Calculated properties

With r2SCAN+rVV10, we obtain for rhombohedral ordered Bi2Se0.5S2.5 (R-3m) a V/N of 26.6 A^3/atom.
With HSE06, we obtain for Mg2Si2SbP3 (C2) a V/N of 22.7 A^3/atom.
Calculations on monoclinic HfZr5N3 (C2/m) with r²SCAN yield a V/N of 16.3 A^3/atom.
With r²SCAN, we obtain for tetragonal LuNiBC (P4/nmm) a V/N of 11.3 A^3/atom.
With r2SCAN+rVV10, we obtain for tetragonal lithium cyanamide (Li2CN2) (I4/mmm) a V/N of 11.5 A^3/atom. Experiment gives Li2CN2 (I4/mmm) a volume of 11.78 Å³/atom (diffraction).
Calculations on Ca3GaGe3 (Imm2) with r²SCAN yield a V/N of 23.8 A^3/atom.
With r2SCAN+rVV10, we obtain for tetragonal SrAg8Al4 (I4/mmm) a V/N of 17.9 A^3/atom.
With r2SCAN+U, we obtain for monoclinic MgCo7B16O32 (C2) a V/N of 7.9 A^3/atom.
Calculations on Ca2Cu2Ga (Immm) with r²SCAN yield a V/N of 20.4 A^3/atom.
With HSE06, we obtain for tetragonal barium peroxide a V/N of 16.6 A^3/atom. Measurements on it find a volume of 16.33 Å³/atom (diffraction).
Calculations on quaternary Heusler MnCoRhSn with r²SCAN yield a V/N of 14.4 A^3/atom.
Calculations on orthorhombic potassium sodium hexafluorosilicate (KNaSiF6) (Pnma) with r²SCAN yield a V/N of 13.4 A^3/atom. When it is measured, the volume is 13.94 Å³/atom (diffraction).